## NaRhSe2 in R-3m
WC results
calculated band gap: 0.49 eV

## orthorhombic InB<sub>6</sub>N<sub>4</sub>P<sub>3</sub> in Imm2
GFN1-xTB (tight binding) results
remark: doubtful: the gap is so narrow that the bands may be crossed or inverted
calculated band gap: 0.04 eV

## trigonal Zn<sub>2</sub>In<sub>2</sub>O<sub>5</sub> in P-3m1
DFT-HSE06 results
calculated band gap: 2.53 eV
measured: Zn2In2O5 (phase not stated): band gap 2.8 eV (n-type conducting)

## Rb2CaMgSb2 in P-4m2, -0.5% uniaxial strain along [001]
SCAN0 results
calculated band gap: 2.67 eV

## hexagonal ordered Cs<sub>2</sub>Rb<sub>0.5</sub>K<sub>0.5</sub>Sb in P-62m
DFT-HSE06 results
calculated band gap: 0.67 eV

## cubic PbSrGe<sub>2</sub>O<sub>6</sub> in Fm-3m, uniaxial [111] strain of -0.75%
DFT-HSE06 results
calculated band gap: 1.29 eV

## tetragonal Co<sub>2</sub>RuV in P4/mmm
r2SCAN+SOC results
calculated band gap: 0.00 eV

## ilmenite cadmium titanate in R-3, under 4 GPa pressure
DFT (LDA) results
calculated band gap: 2.94 eV
measured: CdTiO3 (R-3): band gap 3.98 eV (film, 125.07 nm, UV-Vis transmission)

## monoclinic Pd<sub>2</sub>PtFe<sub>2</sub>Mn in C2/m
DFT-r2SCAN results
calculated band gap: 0.00 eV

## K3GaP2 in C2/c
DFT-PBEsol results
calculated band gap: 1.26 eV

## FeTi2Si2 in C2/m, -1% biaxial strain in the (001) plane
DFT-PBEsol results
calculated band gap: 0.00 eV

## tetragonal SnMnSr in P4/nmm, under 1.5 GPa pressure
DFT-PBEsol results
calculated band gap: 0.00 eV

## monoclinic C<sub>14</sub>H<sub>4</sub>S<sub>12</sub> in P2<sub>1</sub>, uniaxially strained by -2.4% along [100], zero transverse strain
r2SCAN+D4 results
calculated band gap: 1.31 eV

## Mo2S2SeTe in P3m1, -1% biaxial strain in the (0001) plane
HSE03 results
calculated band gap: 0.91 eV

## tetragonal GaLiRh<sub>4</sub>Ge<sub>2</sub> in P4/mmm, in the Co<sub>4</sub>LiGaGe<sub>2</sub> lattice
SCAN results
calculated band gap: 0.00 eV

## monoclinic ZnPbMg<sub>2</sub>Te<sub>4</sub> in Pm
AK13 results
calculated band gap: 1.73 eV

## monoclinic ordered Ga<sub>0.75</sub>Al<sub>0.125</sub>In<sub>0.125</sub>As<sub>0.875</sub>Sb<sub>0.125</sub> in Cm
DFT-r2SCAN results
calculated band gap: 0.64 eV

## hexagonal InRhU in P-62m
DFT-PBEsol results
calculated band gap: 0.00 eV

## B2PAs in P3m1, +2.4% biaxial strain in the (0001) plane
HSE06@PBE results
calculated band gap: 1.61 eV

## monoclinic Ga<sub>4</sub>RhRu<sub>5</sub>Mn<sub>2</sub> in Cm, +1% (010) biaxial strain
PBEsol+DMFT results
remark: not the ground state
calculated band gap: 0.00 eV

## tetragonal VNbLu<sub>2</sub>O<sub>8</sub> in I-4m2
DFT-HSE06 results
calculated band gap: 5.04 eV

## orthorhombic SnAg<sub>2</sub>SrS<sub>4</sub> in I222, uniaxial [010] strain of -2.4%
BLYP results
remark: doubtful: it relaxed to a cell whose proportions differ from the given one's by over 8%
calculated band gap: 0.39 eV

## orthorhombic GaAlAsBi in Pmn2<sub>1</sub>
SCAN results
calculated band gap: 0.00 eV

## trigonal PtSn<sub>2</sub>WTe<sub>8</sub> in P3m1
vdW-DF-cx results
calculated band gap: 0.00 eV

## Cs2LiInCl6 in Fm-3m, on the lattice of Cs2LiFeCl6
TPSS results
calculated band gap: 3.11 eV

## orthorhombic tin monophosphide (SnP) in Cmc2<sub>1</sub>
HSE06+D3(BJ) results
calculated band gap: 1.26 eV

## Pb4CdS5 in R-3m
DFT-HSE06 results
calculated band gap: 1.05 eV

## Ti3Mo3CN2 in P31m, on the lattice of Zr3Ti3CN2
DFT-HSE06 results
calculated band gap: 0.00 eV

## monoclinic ordered Ge<sub>0.3</sub>Si<sub>0.7</sub> in Cm, in the Sn<sub>3</sub>Si<sub>7</sub> lattice
DFT-HSE06 results
calculated band gap: 1.22 eV
measured: Ge0.3Si0.7 (alloy, amorphous): optical gap 1.5 eV (film, hydrogenated (a-Si1-xGex:H))

## MgZn3Se3Te in P3m1
DFT-HSE06 results
calculated band gap: 1.62 eV

## Cu8Si in I4/mmm
DFT-PBEsol results
calculated band gap: 0.00 eV

## TiNiCo2 in P4/mmm, at 5 GPa
PBEsol+DMFT results
calculated band gap: 0.00 eV